{"formula": "C2CaF6O6S2", "sg": "No. 148", "case": "(0001) in-plane biaxial strain of -2.4%", "xc": "r2SCAN+D3(BJ)", "remark": "doubtful: the pseudopotential, basis or grid may have caused an error", "atomic volume [A^3/atom]": 14.0}
{"formula": "ordered Hf1.5Ti0.5Ni3", "sg": "No. 38", "xc": "GGA-PBEsol", "atomic volume [A^3/atom]": 13.9}
{"formula": "Nb15Ti", "sg": "No. 221", "case": "(110) in-plane biaxial strain of +1.6%", "xc": "HISS", "atomic volume [A^3/atom]": 17.8}
{"formula": "MnMo7", "sg": "No. 123", "case": "(100) in-plane biaxial strain of +0.8%", "xc": "GGA-PBEsol", "atomic volume [A^3/atom]": 14.9}
{"formula": "α-CF4", "sg": "C2/c", "xc": "HSE06+D3", "atomic volume [A^3/atom]": 13.4, "lab value": "volume = 13.28 Å³/atom (diffraction)"}
{"formula": "AgAl4Li3O8", "sg": "No. 166", "xc": "GGA-PBEsol", "atomic volume [A^3/atom]": 10.2}
{"formula": "GeSiO4", "sg": "P-421m", "case": "+1.6% biaxial strain in the (001) plane", "xc": "GGA-PBEsol", "atomic volume [A^3/atom]": 8.9}
{"formula": "CdMg2O4Zn", "sg": "No. 156", "case": "(0001) in-plane biaxial strain of -1.2%", "xc": "PBEsol+D4", "atomic volume [A^3/atom]": 12.6}
{"formula": "AuS6ScSr2", "sg": "No. 225", "xc": "BEEF-vdW", "atomic volume [A^3/atom]": 24.0}
{"formula": "Pd3Pt2", "sg": "No. 139", "xc": "OFR2", "atomic volume [A^3/atom]": 14.8}
{"formula": "NiPSbZr2", "sg": "No. 194", "xc": "vdW-DF3-opt2", "atomic volume [A^3/atom]": 18.3}
{"formula": "InSn3", "sg": "No. 122", "xc": "MACE-MPA-0 (machine-learned potential)", "atomic volume [A^3/atom]": 28.3}
{"formula": "Al5As2BNP3", "sg": "No. 6", "case": "(100) in-plane biaxial strain of -1%", "xc": "PET-MAD-S 1.6 (machine-learned potential)", "atomic volume [A^3/atom]": 17.5}
{"formula": "CGe2Si5", "sg": "No. 156", "xc": "MACE-MPA-0 (machine-learned potential)", "atomic volume [A^3/atom]": 18.5}
{"formula": "Ag3Co3W2", "sg": "No. 38", "xc": "r²SCAN", "atomic volume [A^3/atom]": 14.5}
{"formula": "Cu3Ni3Sn2", "sg": "No. 6", "xc": "r²SCAN", "atomic volume [A^3/atom]": 13.2}
{"formula": "Al2Mg3S5Se", "sg": "No. 146", "xc": "GGA-PBEsol", "atomic volume [A^3/atom]": 23.2}
{"formula": "BeZnSeTe", "sg": "Pmm2", "case": "-1% biaxial strain in the (010) plane", "xc": "r²SCAN", "atomic volume [A^3/atom]": 22.3}
{"formula": "MoNbS8W2", "sg": "No. 156", "case": "-2.4% strain applied along the [1-100] axis", "xc": "r2SCAN+rVV10", "atomic volume [A^3/atom]": 18.2}
{"formula": "Al5HfNi2", "sg": "No. 139", "case": "(001) in-plane biaxial strain of -3%", "xc": "CHGNet 0.3.0 (machine-learned potential)", "atomic volume [A^3/atom]": 14.4}
{"formula": "Cu2SeTe2Ti", "sg": "No. 36", "case": "-0.5% strain applied along the [010] axis", "xc": "BEEF-vdW", "atomic volume [A^3/atom]": 22.5}
{"formula": "α-SnO", "sg": "P4/nmm", "case": "+1.2% uniaxial strain along [110]", "xc": "LDA", "atomic volume [A^3/atom]": 16.8, "lab value": "unstrained SnO (P4/nmm): volume = 17.46 Å³/atom (diffraction)"}
{"formula": "Ga4Al3N4As3", "sg": "Imm2", "xc": "HSE06", "atomic volume [A^3/atom]": 15.0}
{"formula": "C16H22S8", "sg": "No. 2", "xc": "HSE06+D3(BJ)", "remark": "doubtful: the cell isn't fully relaxed", "atomic volume [A^3/atom]": 11.6}
{"formula": "Ru2SnY3", "sg": "No. 123", "xc": "HSE06", "atomic volume [A^3/atom]": 21.6}
{"formula": "Ag2AlCuSc4", "sg": "No. 166", "xc": "SevenNet-0 (machine-learned potential)", "atomic volume [A^3/atom]": 19.4}
{"formula": "Ag3CuSe2", "sg": "No. 155", "xc": "LDA", "atomic volume [A^3/atom]": 19.5}
{"formula": "AuGaNiPd", "sg": "No. 47", "xc": "MACE-MPA-0 (machine-learned potential)", "atomic volume [A^3/atom]": 14.6}
{"formula": "HfTiCu", "sg": "Cmmm", "xc": "GGA-PBEsol", "atomic volume [A^3/atom]": 16.5}
{"formula": "HgS4Sn2Zn", "sg": "No. 160", "xc": "HSE06", "atomic volume [A^3/atom]": 28.3}
{"formula": "α-Pt2Si", "xc": "r2SCAN-L", "atomic volume [A^3/atom]": 15.8, "lab value": "volume = 15.49 Å³/atom (diffraction)"}
{"formula": "Br2CrI", "sg": "No. 5", "case": "spin polarization neglected", "xc": "rVV10", "atomic volume [A^3/atom]": 27.1}